Formula	Space group	Theory	Result	experimental value
Y4MgAl2	No. 166	r²SCAN	elastic stiffness C11 93.2 GPa; elastic stiffness C12 44.1 GPa; elastic stiffness C13 22.0 GPa; elastic stiffness C33 98.0 GPa; elastic stiffness C44 32.1 GPa; elastic stiffness C14 -3.6 GPa	-
La2Pt4InGa3	P-4m2	r²SCAN	formation energy from the elements -1.03 eV/atom	-
Ag2CoTi2S6	No. 12	r²SCAN	CBM effective mass 1.50 m0	-
La4Ag3Ga2	No. 164	r²SCAN	real part of the dielectric constant at a wavelength of 633 nm -9.2; absorptive part ε_2 of the complex permittivity for 633 nm light 23	-
K4Fe3F12	C2/m	r2SCAN+U	magnetization 0.26 T	K4Fe3F12 (R-3m): net moment = 0.285 μB/atom (at 10 K, by magnetisation and neutron diffraction, on a powder)
C2H2CaO4	P43212	HSE	calculated minimum direct band gap 6.59 eV; calculated E_g^SOC 6.49 eV	-
Sc4MgAl3	No. 123	r²SCAN	Sc-site V_zz -0.22 ×10²¹ V/m²; asymmetry parameter of the electric field gradient at Sc 0.44; Sc quadrupolar coupling magnitude 1.17 MHz; highest Sc NQR frequency 0.245 MHz; Mg-site V_zz 0.24 ×10²¹ V/m²; asymmetry parameter of the electric field gradient at Mg 0.00	-
NbPtSi	No. 62	r²SCAN	K_0 231 GPa	-
Mn7GeN2	No. 123	r²SCAN	CIELAB lightness 74; CIELAB red-green coordinate a* 1; CIE b* 4; CIELAB chroma C* 5	-
Y2Rh3PtSi4	No. 115	r²SCAN	Y-site V_zz 3.66 ×10²¹ V/m²; asymmetry parameter of the electric field gradient at Y 0.08	-
NiAuSn2	No. 164	r²SCAN	400–700 nm absorption cross section per volume of a sphere in water in the small-particle limit 13 μm²/μm³; 700–1350 nm absorption cross section per volume of a sphere in water in the small-particle limit 4.1 μm²/μm³	-
Cr3O5(OH)	No. 8	HSE	maximum absolute site-projected moment within Cr spheres 2.16 μ_B; maximum absolute site-projected moment within O spheres 0.27 μ_B	-